First-principles data

- ZnZr6Sb2 (#189): PET-OMat-S (machine-learned potential) shear modulus (Hill average) 49.05 GPa, Young's modulus (Hill average) 127.5 GPa, elastic constant C11 177.8 GPa, elastic constant C12 75.51 GPa, elastic constant C13 83.12 GPa, elastic constant C33 128.1 GPa
- CdIrNiGa (F-43m): HSEsol density of states within about 0.2 eV of the Fermi level 0.343 states/eV per atom, mean Fermi velocity 8.565 10⁵ m/s
- CdRh6Ir (#123): LDA computed band gap 0.00 eV
- TiCuCdSe4 (#82): MACE-MPA-0 (machine-learned potential) (remark: doubtful: it relaxed to a cell whose proportions differ from the given one's by over 8%) volume 26.7 Å³/atom
- SnMn2Ge (#107), (001) plane strained biaxially by +3%: r2SCAN strain normal to the (001) plane -2.134 %
- CdHg3Zn3Te7 (R3m): r2SCAN computed smallest direct gap 0.314 eV
- Al2Hf6PN (#12), in the unit cell of Ti6Al2PN: r2SCAN mean distance to the nearest neighbour 2.309 Å, mean distance from the Hf site to its first shell of neighbours 2.236 Å
- Ca2MnCrF10 (P-1), at 6 GPa: OFR2 computed band gap 1.24 eV
- ZnMgSSe (#10), external pressure of 3 GPa: vdW-DF3-opt1 computed band gap 0.00 eV
- AlInB2P4 (#156), (0001) plane strained biaxially by -4.5%: PET-MAD-S 1.6 (machine-learned potential) energy relative to the unstrained cell 35.90 meV/atom, mean in-plane stress, positive in tension -7.193 GPa
- Fe3As2O8 (P-1), +2% biaxial strain in the (001) plane: PET-OMat-S (machine-learned potential) volume 13.7 Å³/atom
- LiCaCl3 (Cmc21): HSE06+D3 computed smallest direct gap 6.903 eV
- Pt5Pd3Fe (#44), non-spin-polarized: PBEsol volume 14.3 Å³/atom
- Hg2ZnS3 (#9): r2SCAN onset of strong absorption (10 per μm) 2.272 eV, reflectance at 589 nm 24.71 %, refractive index at 589 nm 2.921, extinction coefficient at 589 nm 0.381, refractive index at 193 nm 2.282, extinction coefficient at 193 nm 1.693
- BiScS3 (#2), P-1 ordered phase, 58% dissimilar pairs: PBEsol energy of formation -1.14 eV/atom
- β-vanadium(V) oxide, (001) plane strained biaxially by +1%: rev-vdW-DF2 hole mass (harmonic mean over directions) 2.358 m_e, energy relative to the unstrained cell 1.660 meV/atom, mean in-plane stress, positive in tension 2.469 GPa
- Cs2AgCoCl6 (P-3m1): TASK (remark: doubtful) mean electron mass 2.99 m_e
- Ga4Au3NiCa2 (#115), (100) plane strained biaxially by +1.2%: r2SCAN+rVV10 computed band gap 0.00 eV
- Ag5Pt3 (#65), shear strain of +6.75% between the [100] and [010] directions: HSE06 density of states within about 0.2 eV of the Fermi level 0.356 states/eV per atom, energy relative to the unstrained cell 14.52 meV/atom, shear stress 4.096 GPa
- Zr2MnIr2NiAl2 (Fmm2): MACE-MPA-0 (machine-learned potential) bulk modulus 157 GPa
- Al2GaN3 (#38), in the unit cell of InAl2N3: r2SCAN mean electron mass 0.21 m_e
- Ca8Pd5AuZn2 (Fmm2), Fmm2 order with 50% unlike pairs: mBEEF (remark: doubtful: it includes the strain energy of another functional's geometry) energy of formation -0.64 eV/atom
- C14H10Cl4FeO2S7 (#2): r2SCAN+rVV10 volume 14.0 Å³/atom; vs expt.: volume = 14.71 Å³/atom (296 K, diffraction)
- MgPbSe2 (#123): MS-B86bl volume 25.9 Å³/atom
- HZO (#88): MS2 energy of formation -3.66 eV/atom
- W2NbTa (#47), (001) plane strained biaxially by -1.5%: r2SCAN volume 16.6 Å³/atom
- HfTe5 (Cmcm): B3LYP computed smallest direct gap 0.384 eV; vs expt.: band gap = 0.03 eV (single crystal, 185 K, ARPES)
- lutetium oxyfluoride (#166): PBEsol shear modulus (Hill average) 68.61 GPa, Young's modulus (Hill average) 179.2 GPa, elastic constant C11 253.9 GPa, elastic constant C12 114.4 GPa, elastic constant C13 110.6 GPa
- Nb3W5 (Im-3m): PBEsol (remark: without LO-TO splitting) top optical phonon 266 cm-1
- Mg3Hg2Se3Te2 (#8): MACE-MPA-0 (machine-learned potential) (remark: without LO-TO splitting) top optical phonon 269 cm-1
- PtNiRu2Si2 (#123): PBEsol (remark: without LO-TO splitting) top optical phonon 360 cm-1
- Al5Ga2Sb7 (#160): optB88-vdW hole mass (harmonic mean over directions) 0.123 m_e